{"formula": "CuAu-ordered In0.5Ga0.5P", "case": "+1% biaxial strain in the (001) plane", "xc": "PBEsol", "longitudinal speed of sound in a polycrystal [km/s]": 5.268, "transverse speed of sound in a polycrystal [km/s]": 2.979, "elastic Debye temperature [K]": 347.5}
{"formula": "CsCl-type LiAg", "case": "+1% biaxial strain in the (110) plane", "experimental value": "unstrained LiAg (CsCl type, Pm-3m): density 5.99 g/cm³", "xc": "PBEsol", "density [g/cm³]": 6.305, "mean distance to the nearest neighbour [Å]": 2.680, "shortest distance from Li to its first shell of neighbours [Å]": 2.680, "longest distance from Li to its first shell of neighbours [Å]": 2.716, "strain normal to the (110) plane [%]": -1.010}
{"formula": "cubic rhenium trioxide", "case": "-2% biaxial strain in the (111) plane", "experimental value": "unstrained ReO3 (Pm-3m): volume 13.02 Å³/atom (diffraction)", "xc": "r2SCAN", "volume [Å³/atom]": 12.9}
{"formula": "hexagonal KZnP", "sg": "#187", "case": "on the lattice of KZnAs", "xc": "PBEsol", "mean distance to the nearest neighbour [Å]": 2.788, "mean distance from the P site to its 3 nearest neighbours [Å]": 2.418}